Computed values

| Formula | measured | Functional | Elastic constant C44 [GPa] | ν_VRH | Longitudinal wave speed cL in a polycrystal [km/s] | Transverse elastic wave velocity in the polycrystal [km/s] | Debye temperature from elastic wave velocities [K] |
|---|---|---|---|---|---|---|---|
| B2 NiAl | C44 = 113 GPa (β2 (CsCl type), single crystal, 298 K), Poisson's ratio = 0.307 | LDA | 134.3 | 0.300 | 6.822 | 3.647 | 539.4 |